With HSE06 hybrid DFT, we obtain for CdI2-type HfSe₂ (applied [112̄0]–[0001] shear of +3%) a calculated lowest direct band-gap energy E_dir of 2.131 eV. When unstrained HfSe2 (1T, P-3m1) is measured, the smallest direct gap is 2.02 eV (reflectivity).